First-principles data

Formula  Space group  Method  Remark  ΔE_f [eV per atom]  measured
Nb2CoNi3Si4  C222  DFT-PBEsol  -  -0.64  -
LiLaTe2  R-3m  RPA@r²SCAN  -  -1.52  -
InAlBSb3  Cm  DFT-PBEsol  -  0.18  -
NaCaCoH6  F-43m  RPA@r²SCAN  -  -0.41  -
BaCu2As2  P4/nmm  PET-OMat-S (machine-learned potential)  -  -0.50  -
ZnIn3AsS4  P1  DFT-PBEsol  -  -0.53  -
Ti4C3  Cmmm  DFT-PBEsol  -  -0.87  -
LaScGeO5  C2/c  rVV10  doubtful: it includes the strain energy of another functional's geometry  -3.03  -
RbKCd2Cl4Br2  I4/mmm  DFT (LDA)  -  -1.55  -
La2CdCu  P4/mmm  DFT (r2SCAN)  -  -0.24  -
orthorhombic SiS2  Ibam  r²SCAN+D3(BJ)  -  -0.82  formation enthalpy = -250 kJ/mol (298 K, thermochemical tables)
Mg3WAs3  Cmcm  r²SCAN+rVV10  doubtful: it includes the strain energy of another functional's geometry  -0.10  -